## tetragonal Ge2 Ni1 Pt2 (#127), pressurized to 5 GPa
PET-OMat-S (machine-learned potential) results
volume: 15.0 Å³ per atom

## B19 WIr (Pmma), -1.2% uniaxial strain along [001]
HSE06 results
volume: 14.6 Å³ per atom
lab value: unstrained WIr (Pmma): volume = 14.78 Å³/atom (diffraction)

## InPd4BiSb2 (Cm), Imm2 order
PET-OMat-S (machine-learned potential) results
volume: 21.5 Å³ per atom

## monoclinic C4 Si3 (#12)
PET-OMat-S (machine-learned potential) results
volume: 10.1 Å³ per atom

## rhombohedral Mg4 O7 Zn3 (#160), biaxial ε<sub>∥</sub> = -3%, (11-20) plane
PBEsol results
volume: 9.1 Å³ per atom

## orthorhombic C1 Ge5 Si4 (#44)
r²SCAN results
volume: 19.0 Å³ per atom

## tetragonal O5 P1 V1 (#129), relaxed from P4/n
r²SCAN results
volume: 11.6 Å³ per atom
lab value: O5 P1 V1 (Pnma): volume = 11.87 Å³/atom (diffraction)

## rhombohedral Au3 Cu2 (#166)
MACE-MPA-0 (machine-learned potential) results
volume: 16.0 Å³ per atom

## rhombohedral C1 Mo2 Zn1 (#160)
GAM results
volume: 13.1 Å³ per atom

## vysotskite (PdS) (#84), under uniaxial strain of +1.2% in the [100] direction
PBEsol results
volume: 16.9 Å³ per atom
lab value: unstrained PdS (P42/m): volume = 17.07 Å³/atom (diffraction)

## triclinic Br2 Cl4 Ir1 Li2 (#2)
r²SCAN+D3(BJ) results
volume: 21.4 Å³ per atom

## Rb3RhO4 (I4/mmm)
PBEsol results
volume: 19.2 Å³ per atom